Computed values

MgO(001) surface, 8.5 Å film; MACE-MPA-0 (machine-learned potential); surface energy γ 0.74 J/m2; vs experiment: surface energy = 1.15 J/m² ((001) face, extrapolated to 0 K)
monoclinic AlInGaAs3 (Cc, No. 9); DFT-r2SCAN; orientationally averaged effective hole mass (harmonic average) 0.158 m₀; mixing energy relative to In2GaAs3 and Al2GaAs3 in the Imm2 structure 1.857 meV/atom
GeBi2Te4 (R-3m), sheet, 2 layers; r²SCAN+rVV10; avg. NN distance r_NN 3.027 Å; out-of-plane distance between the outermost atoms 25.03 Å; mean interlayer distance 14.03 Å
SnGe7 (P-43m), neutral O interstitial, 32-atom cell; DFT-r2SCAN; density of states N(E) averaged over approximately E_F ± 0.4 eV 0.032 states/eV per atom
Nb (Im-3m), (110) surface, 13.8 Å film; SCAN; vacuum work function 4.61 eV; vs experiment: work function = 4.63 eV ((110) face)
monoclinic BiSbTe3 (P2/m, No. 10); optB88-vdW (remark: doubtful: the gap is so narrow that the bands may be crossed or inverted); calculated minimum vertical band gap 0.137 eV
spinel MgIn2O4; DFT-PBEsol; D_calc 5.890 g/cm^3; avg. NN distance r_NN 2.076 Å; unit cell dimension a 8.951 Å; mean separation ⟨d⟩ between magnesium and its 4 closest neighbors 2.032 Å; vs experiment: a = 8.81 Å (spinel)
Fe2GeSi (P21), (100) surface, 13.7 Å film; PET-OMat-S (machine-learned potential); surface energy γ 1.52 J/m2
rhombohedral Mg3Al2O6 (R3m, No. 160), neutral missing Al atom (6-fold site), 44-atom cell; revPBE+D3(BJ); calculated largest E_g near the Fermi energy 3.424 eV; calculated gap between the highest occupied and lowest unoccupied levels 0.000 eV
WMo2Ni2 (C2/m); DFT-PBE; unit cell dimension a 8.804 Å; unit-cell edge length b 2.633 Å; unit-cell edge length c 6.675 Å; D_calc 11.77 g/cm^3; avg. NN distance r_NN 2.604 Å; conventional unit-cell parameter β 115.9 degrees
Y2Sc2AlN5 (Cm); DFT-PBE; ΔE_f -1.56 eV per atom
SnSi4GeC6 (Cm); GFN1-xTB (tight binding); orientationally averaged effective hole mass (harmonic average) 0.886 m₀; mixing energy relative to SnSi5C6 and SnGe5C6 in the Cm structure -46.26 meV/atom
triclinic InGa3Se4 (P1, No. 1); PBE+D3(BJ); mean separation ⟨d⟩ between gallium and its 4 closest neighbors 2.529 Å
HfVO4 (P21); DFT-PBEsol; unit cell dimension a 4.879 Å; unit-cell edge length b 5.018 Å; unit-cell edge length c 5.039 Å; D_calc 8.007 g/cm^3; avg. NN distance r_NN 1.973 Å; conventional unit-cell parameter β 99.44 degrees
triclinic CoRu7Ge4Si4 (P1, No. 1), far pair; DFT-PBE; unit cell dimension a 8.233 Å; unit-cell edge length b 8.261 Å; unit-cell edge length c 8.344 Å; d_min(Co–Co) 4.433 Å
Li2GeO3 (Cmc21), (100) surface, 4.8 Å film; HSE06@PBE; calculated minimum vertical band gap 5.514 eV; vs experiment: bulk Li2GeO3 (Cmc21): optical gap = 6.0 eV
orthorhombic SnSi3C2Ge2 (Pmm2, No. 25), Sb incorporated on the Ge sublattice (2-fold site), under +3% of biaxial strain in the (001) plane (on the ordered crystal's own axes), 1 in 8; optB88-vdW (remark: doubtful: it includes the strain energy of another functional's geometry); substitution energy 0.16 eV
hexagonal RhAl3 (P-6m2, No. 187); DFT-PBEsol; unit cell dimension a 2.903 Å; unit-cell edge length c 8.298 Å; D_calc 5.040 g/cm^3; avg. NN distance r_NN 2.595 Å; shortest interatomic distance 2.520 Å
ScIn3O6 (R3), La substituting for In (site 1 of 3), 1 in 9; DFT-PBEsol (remark: doubtful: it includes the strain energy of another functional's geometry); substitution energy -4.03 eV
BaSi, (100) film, about 7 Å thick, with Ca for the outermost Ba; r²SCAN+D4; density of states N(E) averaged over approximately E_F ± 0.2 eV 0.635 states/eV per atom
cubic W4GaS8 (F-43m, No. 216); DFT-PBE; volume 18.1 Å³/atom
LiBeAs (P4/nmm), (100) surface, 9.4 Å film; AM05 (remark: doubtful: it includes the strain energy of another functional's geometry); surface energy γ 0.83 J/m2
trigonal HfSnS4 (P3m1, No. 156), Sc incorporated on the Hf sublattice, 1 in 4; PET-MAD-S 1.6+D3(BJ) (machine-learned potential); substitution energy 0.55 eV
Mg5SSe3Te (Imm2), (100) surface, 8.6 Å film; AM05; calculated bandgap energy 2.19 eV